First-principles data

Formula & Symmetry & Case & Theory & Remark & Result & measured \\
\hline
intermetallic LaPtGa$_3$ & No. 42 & - & SevenNet-l3i5 (machine-learned potential) & - & volume 20.5 Å³/atom & - \\
In$_5$GaAs$_2$Sb$_4$ & No. 1 & V$_\text{Sb}^{0}$ (site 2 of 4), relative to the pure elements, supercell of 36 atoms & PET-MAD-S 1.6 (machine-learned potential) & - & E$_{form}$ 2.27 eV & - \\
ordered Ga$_{0.75}$Al$_{0.25}$N (11$\bar{2}$0) & No. 160 & 6.3 Å thin film & r2SCAN+D4 & - & surface energy 2.35 J/m^2 & - \\
hafnium titanium germanide HfTiGe & No. 139 & (001) face, 14.7 Å thin film & DFT-HSE06 & doubtful: it includes the strain energy of another functional's geometry & surface energy 1.87 J/m^2 & - \\
intermetallic BaMgPdAl & No. 160 & Ge$_\text{Al}$, sublattice concentration 1/8 & MS-PBEl & - & mean density of states in a window of roughly ±0.4 eV centred on E$_F$ 0.687 states/eV per atom & - \\
AuAsTe & - & (010) film, about 8 Å thick (on the ordered crystal's own axes), with Sb for the outermost As & DFT (LDA) & - & vacuum work function 4.55 eV & - \\
CuInSn & R-3m & - & DFT-r2SCAN & - & volume 21.4 Å³/atom & - \\
yttrium palladium silicide YPd$_7$Si$_2$ & No. 139 & - & r2SCAN+D3(BJ) & doubtful: it includes the strain energy of another functional's geometry & formation enthalpy -0.78 eV atom⁻¹ & - \\
triclinic BiTaO$_4$ & - & Re$_\text{Ta}$ (site 1 of 2), sublattice concentration 1/4 & r2SCAN+rVV10 & - & computed largest energy gap near the Fermi level 1.392 eV; computed energy gap between occupied and unoccupied states 0.000 eV & undoped BiTaO4 (P-1): band gap 2.77 eV (powder, UV-visible diffuse reflectance) \\
C1 N2 Nb2 W1 & P-6m2 & F incorporated on the N sublattice, 1 out of 8 & r2SCAN+SOC & - & mean density of states in a window of roughly ±0.4 eV centred on E$_F$ 0.302 states/eV per atom & - \\
Co$_2$Ni$_2$Si$_3$Ge$_5$ & No. 8 & V$_\text{Si}^{0}$ (site 3 of 3), 36-atom supercell & r2SCAN+rVV10 & - & mean density of states in a window of roughly ±0.4 eV centred on E$_F$ 0.318 states/eV per atom & - \\
Ge$_6$SSe$_3$Te$_2$ & No. 156 & Bi$_\text{Te}$ (site 2 of 2), sublattice concentration 1/6 & DFT-HSE06 & - & computed largest energy gap near the Fermi level 0.300 eV; computed energy gap between occupied and unoccupied states 0.000 eV & - \\
rhodium zinc boride Rh$_6$Zn$_5$B & No. 71 & - & vdW-DF2 & - & computed electronic band gap 0.00 eV & - \\
barium bismuth niobium oxide Ba$_2$BiNbO$_6$ & No. 12 & - & DFT-PBEsol & without LO-TO splitting & highest Γ-point phonon frequency 738 cm⁻¹ & - \\
YTi2Pd9 & P4/mmm & - & DFT-HSE06 & - & mean density of states in a window of roughly ±0.4 eV centred on E$_F$ 0.150 states/eV per atom & - \\
zirconium niobium phosphide ZrNb$_2$P & No. 63 & Zr$_\text{Nb}^{0}$, 24-atom supercell & DFT-r2SCAN & - & mean density of states in a window of roughly ±0.4 eV centred on E$_F$ 0.527 states/eV per atom & - \\
calcium nickel silicide CaNiSi$_2$ & No. 15 & Pb$_\text{Si}$ (4-fold site), sublattice concentration 1/16 & DFT-PBEsol & - & mean density of states in a window of roughly ±0.4 eV centred on E$_F$ 0.417 states/eV per atom & - \\
calcium titanium oxide CaTi$_2$O$_4$ & No. 63 & Cr$_\text{Ti}$, sublattice concentration 1/12 & DFT-r2SCAN & - & lattice parameter a 3.077 Å; cell length b 9.698 Å; unit-cell edge length c 10.03 Å; avg. dopant–NN distance (6 neighbors) 2.023 Å; ΔV/V (per-atom volumes) 0.033 % & - \\
intermetallic ZrRhAl$_5$ & No. 123 & Zn$_\text{Al}$ (12-fold site), 2.5% Zn-doped & DFT-HSE06 & - & mean density of states in a window of roughly ±0.4 eV centred on E$_F$ 0.238 states/eV per atom & - \\
InSbSe$_2$ (11$\bar{2}$0) & No. 166 & 14.6 Å thin film & HSEsol & - & vacuum work function 4.18 eV & - \\
MoSiC$_2$ & No. 160 & C$_\text{Mo}^{0}$, 28-atom supercell & DFT-PBEsol & doubtful: the average over energy may be far from the value at the Fermi level itself, and can even change the other way & mean density of states in a window of roughly ±0.4 eV centred on E$_F$ 0.420 states/eV per atom & - \\
HfTi3Ni3Si5 & Pm & neutral Si-on-Ti antisite (next to 3 Ni, 7 Si and 2 Ti), 24-atom cell, from the pure elements & PET-OMat-S (machine-learned potential) & doubtful: a label or description may not fit the structure that was computed & E$_{form}$ 0.42 eV & - \\
BeAg2SiTe2Se2 & C2 & - & DFT-HSE06 & - & formation enthalpy -0.38 eV atom⁻¹ & - \\
BaScB$_2$O$_6$ & No. 148 & Ge$_\text{B}$, sublattice concentration 1/8 & PET-MAD-S 1.6 (machine-learned potential) & - & energy of substitution 1.72 eV & - \\
In7GaAsSb7 & P1 & neutral In vacancy (site 1 of 7), 48-atom cell & DFT-r2SCAN & doubtful: the moment doesn't fit the electron count, so bands are partly filled on this k-mesh & total magnetization of the cell 0.725 μ_B; highest spin moment of any atom 0.051 μ_B & - \\
lithium lanthanum iron oxide LiLa$_2$FeO$_6$ & No. 148 & In$_\text{Fe}$, sublattice concentration 1/4 & SCAN0 & not the ground state & computed energy gap between occupied and unoccupied states 1.542 eV; total magnetization of the cell 11 μ_B; highest spin moment of any atom 2.919 μ_B & - \\
intermetallic CaPd$_2$NiGa$_4$ (10$\bar{1}$0) & No. 166 & 6.0 Å thin film & DFT-PBEsol & - & surface energy 1.31 J/m^2 & - \\
In$_3$Al$_4$P$_2$As$_5$ & No. 8 & - & N12 & - & harmonic average of the effective mass of holes over crystal directions 0.225 m0; polycrystalline shear modulus in the Voigt-Reuss-Hill approximation 38.39 GPa; Hill-averaged Young's modulus 97.39 GPa; Poisson's ratio (Hill) 0.269; Vickers hardness predicted by an empirical model 5.796 GPa; speed of sound (longitudinal, polycrystalline) 5.224 km/s & - \\
MgCu2I4 & I-42m & - & DFT-r2SCAN & - & formation enthalpy -0.75 eV atom⁻¹ & - \\
intermetallic TaPd$_3$ (100) & No. 59 & 11.3 Å thin film & r2SCAN+SOC & - & computed electronic band gap 0.00 eV & - \\
beryllium cadmium telluride BeCd$_4$Te$_5$ & No. 82 & Au$_\text{Cd}$, sublattice concentration 1/12 & DFT-HSE06 & - & computed largest energy gap near the Fermi level 1.647 eV; computed energy gap between occupied and unoccupied states 0.000 eV & - \\
LaAgSeTe & R-3m & neutral Ag vacancy, 32-atom cell, from the pure elements & r2SCAN+D4 & - & E$_{form}$ 0.78 eV & - \\